{"formula": "chromium silver germanide (CrAgGe2)", "sg": "Amm2", "xc": "r2SCAN", "total magnetic moment per atom [Bohr magnetons per atom]": 0.0}
{"formula": "magnesium silver antimonide (Mg3AgSb3)", "sg": "Cm", "xc": "r2SCAN+rVV10", "total magnetic moment per atom [Bohr magnetons per atom]": 0.0}
{"formula": "Y5C3P", "sg": "P2/m", "xc": "r2SCAN", "total magnetic moment per atom [Bohr magnetons per atom]": 0.0}
{"formula": "intermetallic YCo5", "sg": "Imma", "xc": "r2SCAN", "total magnetic moment per atom [Bohr magnetons per atom]": 1.3, "lab value": "YCo5 (P6/mmm): net moment 1.4 μB/atom (at 4 K, by SQUID magnetometry, on a single crystal)"}
{"formula": "intermetallic Mg2CrAu", "sg": "Fm-3m", "xc": "r2SCAN", "total magnetic moment per atom [Bohr magnetons per atom]": 0.0}
{"formula": "Zr5P10O28F14", "sg": "C2/m", "xc": "r2SCAN+rVV10", "total magnetic moment per atom [Bohr magnetons per atom]": 0.0}
{"formula": "BBi", "sg": "P-1", "xc": "r2SCAN+rVV10", "total magnetic moment per atom [Bohr magnetons per atom]": 0.0}
{"formula": "Ba3FeWN5", "sg": "C2/c", "xc": "r2SCAN", "total magnetic moment per atom [Bohr magnetons per atom]": 0.0}